DFT results

- polar orthorhombic (Pca21) ZrO2 with Ba on 3.12% of the cation sites and compensating vacancies on 1.56% of the O sites, (111) film at +2% biaxial strain, one quasi-random Zr31BaO63 cell, uniform polarization reversal with oxygen crossing the cation planes, through Pbcm: r2SCAN+rVV10 (remark: not checked against measurements) switching barrier 139.0 meV per formula unit, energy of the reversed state relative to the start, with the dopants left in place 2.3 meV per formula unit, spontaneous polarization (half the charge switched along c) 67.8 μC/cm², spontaneous polarization (normal to the film) 38.6 μC/cm²
- GaCu₂Sr in No. 166: r2SCAN lattice constant a 4.2373 Å, lattice constant c 15.9961 Å [expt.: a = 4.271, c = 15.925 Å (diffraction)]
- hydrogen transfer from adsorbed COOH to the Si-terminated (101̄1) surface of hexagonal MoSi₂ to form adsorbed CO₂: r2SCAN+rVV10//rev-vdW-DF2 (remark: the same calculation in rev-vdW-DF2 missed its lab check; the surface itself rearranges) activation barrier from the adsorbed reactant 1.05 eV
- amorphous In-Ga-Zn-O (In:Ga:Zn = 1:3:6), O atom (neighbours Ga at 1.86 Å (which has 4 O), Zn at 1.92 Å (3 O), Zn at 2.13 Å (4 O), In at 2.29 Å (6 O); 2.5 Å from the defect) at an O vacancy (charge +2; the missing O was bonded to 1 Ga and 3 Zn; nearest metals Zn at 2.2 Å, Ga at 2.5 Å, Zn at 2.6 Å, Zn at 2.7 Å and Zn at 3.4 Å): r2SCAN with a full core hole (remark: such values missed their lab check; a learned potential made the glass) shift of the onset of the O K-edge absorption (relative to the same atom without the defect) 0.20 eV, shift of the centroid of the O K-edge absorption (relative to the same atom without the defect) 0.20 eV
- Chevrel-type Mo₆CdS₈, r2SCAN structure: LAK product ρλ of resistivity and mean free path (constant mean free path, along a) 33.3 ×10⁻¹⁶ Ω m², product ρλ of resistivity and mean free path (constant mean free path, along c) 27.9 ×10⁻¹⁶ Ω m², product ρλ of resistivity and mean free path (constant mean free path, from the conductivity's mean over directions) 31.3 ×10⁻¹⁶ Ω m²
- bare Ge(100), with buckled dimers (p(2×2)), reaction MoO2Cl2 → MoO2Cl* + Cl* (dissociative adsorption), 1.28 nm² cell: r2SCAN+rVV10 Mo-Ge distance at the transition state (a bond that the reaction forms) 2.59 Å, Cl-Ge distance at the transition state (a bond that the reaction forms) 2.40 Å, Mo-Cl distance at the transition state (a bond that the reaction breaks) 2.72 Å, lower bound on the transition state's imaginary frequency 59 cm-1
- amorphous In-Ga-Zn-O (In:Ga:Zn = 10:1:1), In atom (bonded to 6 O; 3.05 Å from the defect) at an O vacancy holding two H (charge 0; as two H on metals; the missing O was bonded to 4 In; nearest metals In at 2.1 Å, In at 2.2 Å, In at 2.3 Å, In at 2.3 Å and In at 3.4 Å): HSE06 on r2SCAN geometries (remark: such values missed their lab check, which had only other elements; a learned potential made the glass) quadrupole coupling C_Q of ¹¹⁵In 259 MHz
- BaF₂ in its bulk form in Fm-3m, etch reaction BaF2(s) + 2 Hacac(g) → Ba(acac)2(g) + 2 HF(g): RPBE//r2SCAN+rVV10 (remark: only r2SCAN+rVV10 has a lab check's verdict) overall reaction energy per atom removed 2.58 eV
- gas-phase reaction SiCl3N(C(CH3)(NCH3))(CH3) → SiCl3N(C(CH3)(N))(CH3) + CH3: a collision-limit estimate on ωB97M-V//PBE0-D3(BJ) with Lindemann falloff (remark: not checked against measurements) log10 of an upper bound on the rate constant in s⁻¹ (300 °C, in 100 Pa of N2) -13.4
- gaseous Sb(OEt)⁻, anion of: ethoxoantimony: ωB97M-V//ωB97X-D3(BJ) ground-state spin multiplicity 2
- gaseous MoOCl2(SMe2), name: dichloro(dimethyl sulfide)oxomolybdenum: ωB97M-V//ωB97X-D3(BJ) (remark: not checked against measurements; a ground state's spin is unsure) adiabatic ionization energy 7.37 eV
- amorphous Al₂O₃ surface with an OH density of 7.2 nm⁻², W(CO)6 adsorbed on a full inhibitor layer of (dimethylamino)trimethylsilane (bound by SiMe3(NMe2) + H* → SiC3H9* + C2H7N; 2.7 per nm²), 1.11 nm² cell, gas at 10 Pa: transition-state theory on HSE06-D3(BJ)//r2SCAN+rVV10 (remark: not checked against measurements; one patch of a glass that a learned potential made; the slab has a lower form; with estimated vibrations) log10 of the equilibrium fractional coverage by the intact molecule, ignoring reactions (250 °C) -6.5
- M-phase (P21/c) ZrO₂ (110) film with 12 layers of metal ions and vacuum on both sides, bare: r2SCAN+rVV10 (remark: not checked against measurements) effective coordination number in cation layer 1 (counted from the surface, mean of both faces) 5.3, effective coordination number in cation layer 2 (counted from the surface, mean of both faces) 6.5, effective coordination number in cation layer 3 (counted from the surface, mean of both faces) 6.7, effective coordination number in cation layer 4 (counted from the surface, mean of both faces) 6.7, effective coordination number in cation layer 5 (counted from the surface, mean of both faces) 6.7, effective coordination number in cation layer 6 (counted from the surface, mean of both faces) 6.7
- 4-atom Rh cluster on the Cu(100) surface, lowest form found, unreacted with the surface: RPBE (remark: the same calculation in r2SCAN+rVV10 missed its lab check; a larger cell may hold a lower, longer shape) binding energy per atom against isolated adatoms (positive if bound) 0.54 eV, energy to detach one atom as an isolated adatom 0.90 eV, energy per atom relative to the bulk metal 0.90 eV, binding energy per atom against free atoms (positive if bound) 4.09 eV, energy to split into adsorbed clusters of 2 and 2 atoms 1.10 eV
- diamond cubic Si in Fd-3m, Al on Si's site next to N on Si's site, charge -1, spin 1/2, about Cs symmetry: HSE06 net spin on all the Al atoms 0.01 electrons, net spin on all the N atoms 0.09 electrons, net spin on all the Si atoms 0.90 electrons
- amorphous In-Ga-Zn oxide (In:Ga:Zn = 3:2:1), O atom (neighbours Ga at 1.83 Å (which has 4 O), In at 2.09 Å (4 O), In at 2.12 Å (5 O); 2.57 Å from the defect) at an O vacancy holding one H (charge 0; as H on metal; the missing O was bonded to 3 In; nearest metals In at 2.0 Å, In at 2.3 Å, In at 2.5 Å, In at 3.0 Å and In at 3.5 Å): LAK on r2SCAN geometries (remark: not checked against measurements; a learned potential made the glass; it may ionize in a larger cell; this form is never the stable one in HSE06) isotropic ¹⁷O hyperfine coupling -43.4 MHz, principal ¹⁷O hyperfine value (smallest in size) -36.7 MHz, principal ¹⁷O hyperfine value (middle in size) -37.0 MHz, principal ¹⁷O hyperfine value (largest in size) -56.4 MHz